* NiMn2Cr (space group P4/mmm), uniaxial strain ε = +1.5% along [100]: r2SCAN (remark: doubtful) density of states within about 0.2 eV of the Fermi level 0.516 states/eV per atom, mean Fermi velocity 3.731 10⁵ m/s, spin polarisation near the Fermi level -16.20 %, largest spin moment on one atom 3.780 μB, energy relative to the unstrained cell 0.968 meV/atom, uniaxial stress, positive in tension 1.367 GPa
* NiLa2 (space group I4/mcm): LDA density of states within about 0.2 eV of the Fermi level 1.054 states/eV per atom
* D03 GaFe3: HSE12s density of states within about 0.2 eV of the Fermi level 0.228 states/eV per atom, spin polarisation near the Fermi level -10.53 %, largest spin moment on one atom 3.408 μB; vs lab value: ordered moment 1.7 μB (for Fe)
* Ga2CuLaAg (space group I-4m2), keeping the MgLaCuGa2 lattice: AM05 density of states within about 0.2 eV of the Fermi level 0.766 states/eV per atom
* AlGaPd (space group F-43m): r2SCAN+rVV10 density of states within about 0.2 eV of the Fermi level 0.356 states/eV per atom, mean Fermi velocity 11.47 10⁵ m/s
* NiRu5 (space group P4/mmm): LDA density of states within about 0.2 eV of the Fermi level 1.259 states/eV per atom
* SnHf2S4TeSe (space group Cm), strained +3.38% in shear between [100] and [010]: rVV10 density of states within about 0.2 eV of the Fermi level 0.244 states/eV per atom, energy relative to the unstrained cell 0.907 meV/atom, shear stress 0.330 GPa
* GaAgSc (space group P-6m2), uniaxial strain ε = +1.5% along [1-100]: rSCAN density of states within about 0.2 eV of the Fermi level 0.691 states/eV per atom, mean Fermi velocity 4.364 10⁵ m/s, energy relative to the unstrained cell 2.085 meV/atom, uniaxial stress, positive in tension 2.410 GPa